Calculated properties

Calculations on rhombohedral In2PAs [R-3m] with vdW-DF yield an E_form of 0.00 eV per atom.

With SevenNet-l3i5 (machine-learned potential), we obtain for tetragonal Mo2ZrTiN4 [P4mm] an E_form of -0.90 eV per atom.

With DFT (LDA), we obtain for rhombohedral Cu2ScGaO4 [R-3m] (2 + 2 superlattice) (remark: doubtful: it includes the strain energy of another functional's geometry) an E_form of -2.05 eV per atom.

With PET-OMAD-S (machine-learned potential), we obtain for Pb2CdSTe2 [P-3m1] an E_form of -0.39 eV per atom.

With DFT-PBEsol, we obtain for tetragonal HfTaNb2C4 [I-4m2] an E_form of -0.75 eV per atom.

Calculations on tetragonal TiWGe4 [P4/mmm] with DFT-r2SCAN yield an E_form of -0.07 eV per atom.

Calculations on tetragonal WGeSi [I4mm] with DFT-r2SCAN yield an E_form of -0.06 eV per atom.

Calculations on Nb2AlC MAX phase [P63/mmc] with DFT-PBEsol yield an E_form of -0.59 eV per atom.

With DFT-r2SCAN, we obtain for cubic TaW2Cu [F-43m] an E_form of 0.25 eV per atom.

With LAK, we obtain for rhombohedral NaNCO [R3m] an E_form of -1.13 eV per atom. In the lab, it shows a formation enthalpy of -405 kJ/mol (298.15 K, critically evaluated thermochemical data).

Calculations on tetragonal Ti2VCN2 [I4mm] with DFT (LDA) (remark: doubtful: it includes the strain energy of another functional's geometry) yield an E_form of -1.74 eV per atom.

Calculations on cubic Zr4C3N [Pm-3m] with DFT-PBEsol yield an E_form of -1.23 eV per atom.

Calculations on tetragonal MgZn2S3 [I-4m2] with DFT-PBE yield an E_form of -1.02 eV per atom.

Calculations on cubic Sn7Si [P-43m] with DFT-PBEsol yield an E_form of 0.05 eV per atom.

With revPBE, we obtain for ScC2 [P6/mmm] an E_form of 0.39 eV per atom.

Calculations on tetragonal B2NP [P-4m2] with PET-OMAD-S (machine-learned potential) yield an E_form of -0.38 eV per atom.

With DFT-PBE, we obtain for tetragonal ZrWTi2Ge4 [I-4m2] (remark: doubtful: it includes the strain energy of another functional's geometry) an E_form of -0.20 eV per atom.

With DFT-PBEsol, we obtain for rhombohedral MgGeO3 [R-3c] an E_form of -2.06 eV per atom. When MgGeO3 (phase not stated) is measured, the formation enthalpy is -1208.3 kJ/mol (298 K).

With DFT-PBEsol, we obtain for cubic Ta3Ag [Pm-3m] an E_form of 0.26 eV per atom.

With PET-MAD-S 1.6 (machine-learned potential), we obtain for trigonal RuIrAgTi [P3m1] an E_form of 0.04 eV per atom.

Calculations on trigonal HfTa2C3 [P-3m1] with PET-OMat-S (machine-learned potential) yield an E_form of -0.80 eV per atom.

With DFT-PBE, we obtain for tetragonal ScInAl2N4 [P4mm] an E_form of -0.84 eV per atom.

With DFT-r2SCAN, we obtain for cubic RbKMg2F6 [Fm-3m] (remark: doubtful: it includes the strain energy of another functional's geometry) an E_form of -3.55 eV per atom.

With rSCAN, we obtain for Ga2AlPSb2 [I-4m2] (remark: doubtful: it includes the strain energy of another functional's geometry) an E_form of -0.27 eV per atom.